Compound, Symmetry, Case, Functional, Remark, Result, measured
(01-12)-oriented Ba4Pb3Ti4Nb4O24 surface, P-3m1, -, DFT (r2SCAN), -, E_surf 1.03 J m⁻², -
cubic double perovskite Sr2AlTaO6, -, temperature: 300, DFT (r2SCAN), -, "lattice thermal conductivity along the c axis at 300 K (BTE, r2SCAN) 9.27 W/(m K)", -
VO2, I4/m, -, DFT (r2SCAN), -, average volume per atom 12.0 Å3/atom, VO2 (P21/c): volume 9.79 Å³/atom (diffraction)
BaSn7S8, Cm, temperature: 300, "derived from AMSET without the carriers' screening of phonons (r2SCAN's bands fitted to HSE06's, with spin-orbit coupling), and from the phonons' Boltzmann equation (r2SCAN+rVV10)", -, maximum p-type thermoelectric figure of merit at 600 K (κL scaled from 300 K) 0.4, -
(011)-oriented TlBi3Te2I6 surface, C2, -, r2SCAN+rVV10, perhaps lowered by a distortion, E_surf 0.27 J m⁻², -
LaCo4Sn3Sb9, R3, temperature: 300, "derived from AMSET without the carriers' screening of phonons (r2SCAN's bands fitted to HSE06's, with spin-orbit coupling), and from the phonons' Boltzmann equation (r2SCAN+rVV10)", -, "ZT at optimal n-type doping (T = 300 K, calculated κL) 0.37", -
CoFe2Te3, Pmmn, -, DFT (r2SCAN), -, E_form -0.10 eV/atom, -
(112)-oriented Cu2ZnSnSe4 surface, I-42m, -, DFT (r2SCAN), -, E_surf 0.44 J m⁻², -
RuIr3In4, Im-3m, -, r2SCAN+rVV10, -, average volume per atom 16.4 Å3/atom, -
BeGeP2, I-42d, -, hybrid DFT (HSE06), -, computed energy band gap 1.62 eV, -
(111)-oriented ordered PtSe0.25S0.75 surface, P2, -, DFT (r2SCAN), may be polar, E_surf 1.13 J m⁻², -
LaSeS, P21/c, -, hybrid DFT (HSE06), -, "mean free path above which phonons carry half of the heat at 300 K (Boltzmann transport, HSE06) 16.5 nm; relative contribution of four-phonon processes to the scattering of heat-carrying modes at 300 K, from the Boltzmann transport equation with HSE06 5.2 %", -
TaMn2, P63/mmc, -, DFT (r2SCAN), -, E_form -0.10 eV/atom, "formation enthalpy -43 kJ/mol (give or take 0.026, by direct synthesis calorimetry)"
(01-1)-oriented triclinic ZnMoO4 surface, -, -, DFT (r2SCAN), -, E_surf 0.31 J m⁻², -
Ac2MgIn, Fm-3m, (331) surface, DFT-PBEsol, -, work function φ 3.12 eV, -
ZrHgCd2, P4/mmm, -, DFT (r2SCAN), -, bulk elastic modulus 91 GPa, -
BaSrHgSn, P4/nmm, -, DFT (r2SCAN), -, E_form -0.75 eV/atom, -
ordered CuSe0.5S0.5, P4/nmm, -, DFT (r2SCAN), -, average volume per atom 18.6 Å3/atom, -
V2Mo2O11, Pmn21, -, r2SCAN+U, -, high-frequency dielectric constant 5.32; lowest optical phonon frequency 42 1/cm; highest zone-centre vibrational frequency including the LO shift 1071 1/cm; highest principal index of refraction 2.57; maximum principal value of the molybdenum Born effective charge tensor 10.43 e, -
Ag2PtO3, C2/m, (130) surface, DFT (r2SCAN), may be polar, E_surf 0.83 J m⁻², -
(100)-oriented TlPb2InSe4 surface, Cmmm, -, DFT (r2SCAN), -, E_surf 0.23 J m⁻², -
(001)-oriented CsAgF2 surface, P4/mmm, -, DFT (r2SCAN), perhaps lowered by a distortion, E_surf 0.28 J m⁻², -
Lu2Sn2O7, Imma, -, "r2SCAN, without spin-orbit coupling, over all directions", -, me* 0.33 m₀, -
MgHf4TiCo5Sb5Te, P3m1, -, DFT (r2SCAN), -, bulk elastic modulus 120 GPa, -